Calculated properties

| formula | symmetry | case | theory | remark | highest zone-center phonon frequency [cm-1] | lab value |
|---|---|---|---|---|---|---|
| orthorhombic Sr<sub>2</sub>Mg<sub>3</sub>O<sub>5</sub> | Immm, orthorhombic | - | HISS | without LO-TO splitting | 626 | - |
| monoclinic ordered HfSi<sub>0.75</sub>Ge<sub>0.25</sub> | Pm, monoclinic | on the lattice of Pt4Si3Ge | DFT (PBEsol) | without LO-TO splitting | 507 | - |
| Cd2Sn2P3Sb | C2 | +3% biaxial strain in the (010) plane | PET-OMat-S (machine-learned potential) | without LO-TO splitting | 291 | - |
| tetragonal AlBAs<sub>2</sub> | P-4m2, tetragonal | - | r2SCAN meta-GGA | without LO-TO splitting | 631 | - |
| tetragonal Nb<sub>2</sub>VSi<sub>2</sub> | P4/mbm, tetragonal | - | DFT (PBEsol) | without LO-TO splitting | 493 | - |
| trigonal CdSnTeO<sub>6</sub> | P312, trigonal | on the lattice of CdGeTeO6 | DFT (PBEsol) | without LO-TO splitting | 706 | - |
| tetragonal ordered InAs<sub>0.8</sub>Sb<sub>0.2</sub> | I-4, tetragonal | +2.4% shear strain between [001] and [110] | GFN1-xTB (tight binding) | without LO-TO splitting | 227 | - |
| orthorhombic YNiB<sub>2</sub> | Amm2, orthorhombic | - | DFT (PBEsol) | without LO-TO splitting | 1010 | - |
| monoclinic ordered Ba<sub>0.5</sub>Sr<sub>0.25</sub>Ca<sub>0.25</sub>O | P2/m, monoclinic | +1.8% shear strain between [100] and [010] | DFT (PBEsol) | without LO-TO splitting | 429 | - |
| monoclinic CsKLi<sub>2</sub>ZrSe<sub>4</sub> | P2, monoclinic | -1% uniaxial strain along [100] | DFT (PBEsol) | without LO-TO splitting | 414 | - |
| rhombohedral ordered Cd<sub>0.5</sub>Hg<sub>0.5</sub>Te | R3m, rhombohedral | - | DFT (PBEsol) | without LO-TO splitting | 149 | - |
| hexagonal ZrAgAl | P-6m2, hexagonal | - | PET-OMAD-S (machine-learned potential) | without LO-TO splitting | 305 | - |
| AuGeSb | P213 | on the lattice of AuSnSb | DFT (PBEsol) | without LO-TO splitting | 161 | - |
| chalcopyrite AgGaS<sub>2</sub> | I-42d, tetragonal | - | BEEF-vdW | without LO-TO splitting | 336 | highest zone-centre phonon 368 cm⁻¹ (a transverse E mode) |
| tetragonal CaIn<sub>4</sub>Zn<sub>2</sub> | I4/mmm, tetragonal | - | MACE-MPA-0 (machine-learned potential) | without LO-TO splitting | 184 | - |
| monoclinic MgPb<sub>5</sub>SSe<sub>5</sub> | P2/m, monoclinic | - | PET-OMat-S (machine-learned potential) | without LO-TO splitting | 198 | - |